- WTa3N4 (P2/m): DFT-PBE calculated density 15.14 g/cc, mean distance to the closest neighbouring atom 2.224 angstrom, a-axis lattice constant 5.017 angstrom, lattice parameter b 2.909 angstrom, unit-cell edge length c 5.885 angstrom, ∠(a, c) of the conventional cell 90.07 deg
- NaCl-type stannous telluride: DFT-PBE calculated density 6.259 g/cc, mean distance to the closest neighbouring atom 3.197 angstrom, a-axis lattice constant 6.394 angstrom, Sn-site bond length averaged over the 6 nearest neighbours 3.197 angstrom; vs expt.: density 6.5 g/cm³ (cubic, 298 K), a = 6.313 Å (300 K)
- N2NbZr (#123): DFT-PBEsol calculated density 7.915 g/cc, mean distance to the closest neighbouring atom 2.231 angstrom, a-axis lattice constant 3.156 angstrom, unit-cell edge length c 4.470 angstrom, Nb-site bond length averaged over the 6 nearest neighbours 2.232 angstrom
- Fe2MnNi (#10): DFT-PBE (remark: not the ground state) calculated density 8.602 g/cc, mean distance to the closest neighbouring atom 2.468 angstrom, a-axis lattice constant 4.319 angstrom, lattice parameter b 2.468 angstrom, unit-cell edge length c 4.326 angstrom, ∠(a, c) of the conventional cell 109.4 deg
- Ba2ZrSnO6 (P4/mmm): DFT-PBEsol calculated density 6.737 g/cc, mean distance to the closest neighbouring atom 2.237 angstrom, a-axis lattice constant 4.163 angstrom, unit-cell edge length c 8.256 angstrom, Ba-site bond length averaged over the 12 nearest neighbours 2.936 angstrom
- Cu (copper), -0.8% [110] uniaxial strain: DFT-PBEsol calculated density 9.365 g/cc, mean distance to the closest neighbouring atom 2.499 angstrom, shortest Cu–neighbor distance in the first coordination shell 2.499 angstrom, longest Cu–X distance (X = first-shell neighbor) 2.521 angstrom, mean lateral strain ε_lat 0.254 %; vs expt.: unstrained Cu (cubic, Fm-3m): density 8.96 g/cm³ (298 K)
- Au4Cd6Rb (#187): DFT-r2SCAN calculated density 10.21 g/cc, mean distance to the closest neighbouring atom 2.880 angstrom, a-axis lattice constant 7.973 angstrom, unit-cell edge length c 4.573 angstrom, avg. 1NN shell distance (Cd site) 3.038 angstrom
- MgSc2O4 (Fd-3m): DFT-PBEsol calculated density 3.569 g/cc, mean distance to the closest neighbouring atom 2.048 angstrom, a-axis lattice constant 8.721 angstrom, O-site bond length averaged over the 4 nearest neighbours 2.084 angstrom
- In2Al2P3As (R3m): DFT-r2SCAN calculated density 3.968 g/cc, mean distance to the closest neighbouring atom 2.442 angstrom, a-axis lattice constant 4.050 angstrom, unit-cell edge length c 39.89 angstrom, Al-site bond length averaged over the 4 nearest neighbours 2.424 angstrom
- Ga2Se3 (gallium sesquiselenide) (#178): DFT-PBEsol calculated density 5.080 g/cc, mean distance to the closest neighbouring atom 2.390 angstrom, a-axis lattice constant 6.671 angstrom, unit-cell edge length c 19.15 angstrom, avg. 1NN shell distance (Ga site) 2.536 angstrom
- hcp Al (P63/mmc): DFT-PBE calculated density 2.695 g/cc, mean distance to the closest neighbouring atom 2.842 angstrom, a-axis lattice constant 2.842 angstrom, unit-cell edge length c 4.752 angstrom, Al-site bond length averaged over the 12 nearest neighbours 2.865 angstrom; vs expt.: Al (phase not stated): density 2.7 g/cm³ (293 K, cubic)
- Ba2GeO6Pb (#123): DFT-r2SCAN calculated density 7.773 g/cc, mean distance to the closest neighbouring atom 2.152 angstrom, a-axis lattice constant 5.775 angstrom, unit-cell edge length c 4.167 angstrom, Ge-site bond length averaged over the 6 nearest neighbours 1.961 angstrom
- ClGa2P (#187): rev-vdW-DF2 calculated density 2.977 g/cc, mean distance to the closest neighbouring atom 2.475 angstrom, a-axis lattice constant 3.856 angstrom, unit-cell edge length c 17.84 angstrom, Ga-site bond length averaged over the 3 nearest neighbours 2.475 angstrom
- HfSe6SnW (#156): rev-vdW-DF2 calculated density 7.408 g/cc, mean distance to the closest neighbouring atom 2.652 angstrom, a-axis lattice constant 3.665 angstrom, unit-cell edge length c 18.40 angstrom, W-site bond length averaged over the 6 nearest neighbours 2.605 angstrom
- Ag3Ga5 (Amm2): DFT-PBEsol calculated density 8.246 g/cc, mean distance to the closest neighbouring atom 2.689 angstrom, a-axis lattice constant 3.164 angstrom, lattice parameter b 7.920 angstrom, unit-cell edge length c 10.80 angstrom, Ga-site bond length averaged over the 12 nearest neighbours 2.895 angstrom
- Al2Se3 (dialuminum triselenide) (#12): DFT-PBE calculated density 4.231 g/cc, mean distance to the closest neighbouring atom 2.439 angstrom, a-axis lattice constant 16.46 angstrom, lattice parameter b 3.832 angstrom, unit-cell edge length c 7.424 angstrom, ∠(a, c) of the conventional cell 102.8 deg; vs expt.: Al2Se3 (defect wurtzite, P63mc): density 3.91 g/cm³
- Mn (Fm-3m): DFT-PBEsol calculated density 8.815 g/cc, mean distance to the closest neighbouring atom 2.446 angstrom, a-axis lattice constant 3.459 angstrom, Mn-site bond length averaged over the 12 nearest neighbours 2.446 angstrom; vs expt.: Mn (α, I-43m): density 7.43 g/cm³ (298 K)
- Ge2OZr (#65): DFT-PBEsol calculated density 6.403 g/cc, mean distance to the closest neighbouring atom 2.290 angstrom, a-axis lattice constant 5.383 angstrom, lattice parameter b 6.560 angstrom, unit-cell edge length c 7.417 angstrom, Ge-site bond length averaged over the 7 nearest neighbours 2.699 angstrom
- Co2RuSi6 (P-3m1): DFT-PBE calculated density 5.269 g/cc, mean distance to the closest neighbouring atom 2.308 angstrom, a-axis lattice constant 3.802 angstrom, unit-cell edge length c 9.752 angstrom, Ru-site bond length averaged over the 8 nearest neighbours 2.468 angstrom
- cubic tungstia: DFT-PBE calculated density 6.892 g/cc, mean distance to the closest neighbouring atom 1.911 angstrom, a-axis lattice constant 3.823 angstrom, minimum nearest-neighbour distance for W 1.911 angstrom; vs expt.: a = 3.772 Å (powder); WO3 (P21/c): density 7.16 g/cm³
- S2TeZn3 (#156): DFT-PBE calculated density 4.642 g/cc, mean distance to the closest neighbouring atom 2.401 angstrom, a-axis lattice constant 4.027 angstrom, unit-cell edge length c 9.878 angstrom, Zn-site bond length averaged over the 4 nearest neighbours 2.472 angstrom
- In2MgS2Se2 (#5): DFT-PBEsol calculated density 4.291 g/cc, mean distance to the closest neighbouring atom 2.501 angstrom, a-axis lattice constant 8.009 angstrom, lattice parameter b 11.28 angstrom, unit-cell edge length c 5.663 angstrom, ∠(a, c) of the conventional cell 133.9 deg
- AlSb (aluminium antimonide): DFT-PBEsol calculated density 4.208 g/cc, mean distance to the closest neighbouring atom 2.671 angstrom, a-axis lattice constant 6.169 angstrom, Al-site bond length averaged over the 4 nearest neighbours 2.671 angstrom; vs expt.: density 4.218 g/cm³ (sphalerite), a = 6.136 Å (zincblende, 298 K)
- Al2B3InN6 (#38): PBE+D3(BJ) calculated density 3.797 g/cc, mean distance to the closest neighbouring atom 1.603 angstrom, a-axis lattice constant 5.618 angstrom, lattice parameter b 2.834 angstrom, unit-cell edge length c 15.67 angstrom, In-site bond length averaged over the 3 nearest neighbours 1.930 angstrom
- Ba2F12TaY (#21): DFT-PBEsol calculated density 5.230 g/cc, mean distance to the closest neighbouring atom 2.135 angstrom, a-axis lattice constant 7.715 angstrom, lattice parameter b 11.37 angstrom, unit-cell edge length c 5.591 angstrom, Ba-site bond length averaged over the 10 nearest neighbours 2.774 angstrom
- N3Ta2Zr (#12): DFT-PBE calculated density 12.24 g/cc, mean distance to the closest neighbouring atom 2.202 angstrom, a-axis lattice constant 13.78 angstrom, lattice parameter b 3.168 angstrom, unit-cell edge length c 6.316 angstrom, ∠(a, c) of the conventional cell 103.2 deg
- Sr2TiSnO6 (I4/m): DFT-PBEsol calculated density 5.805 g/cc, mean distance to the closest neighbouring atom 2.092 angstrom, a-axis lattice constant 5.585 angstrom, unit-cell edge length c 8.030 angstrom, Ti-site bond length averaged over the 6 nearest neighbours 1.955 angstrom
- L10 FeNi (P4/mmm): DFT-PBEsol calculated density 8.764 g/cc, mean distance to the closest neighbouring atom 2.475 angstrom, a-axis lattice constant 2.475 angstrom, unit-cell edge length c 3.542 angstrom, Ni-site bond length averaged over the 12 nearest neighbours 2.485 angstrom; vs expt.: a = 2.533, c = 3.582 Å (tetrataenite, X-ray diffraction); FeNi (tetrataenite, P4/mmm): density 8.275 g/cm³ (calculated from cell)
- PbS2Sn (#123): DFT-PBEsol calculated density 6.546 g/cc, mean distance to the closest neighbouring atom 2.913 angstrom, a-axis lattice constant 4.121 angstrom, unit-cell edge length c 5.827 angstrom, Pb-site bond length averaged over the 6 nearest neighbours 2.914 angstrom; vs expt.: PbS2Sn (teallite, Pnma): density 6.36 g/cm³
- GeSc2Se2Te2 (#44): DFT-r2SCAN calculated density 5.137 g/cc, mean distance to the closest neighbouring atom 2.700 angstrom, a-axis lattice constant 5.686 angstrom, lattice parameter b 5.750 angstrom, unit-cell edge length c 11.38 angstrom, avg. 1NN shell distance (Sc site) 2.818 angstrom
- As (arsenic) (#74), under 2 GPa pressure: PBE+D3(BJ) calculated density 6.211 g/cc, mean distance to the closest neighbouring atom 2.495 angstrom, minimum nearest-neighbour distance for As 2.495 angstrom; vs expt.: As (α, R-3m) at ambient pressure: density 5.727 g/cm³ (293 K)
- AgW (#65): DFT-PBEsol calculated density 15.05 g/cc, mean distance to the closest neighbouring atom 2.661 angstrom, a-axis lattice constant 3.042 angstrom, lattice parameter b 4.367 angstrom, unit-cell edge length c 4.845 angstrom, W-site bond length averaged over the 14 nearest neighbours 2.944 angstrom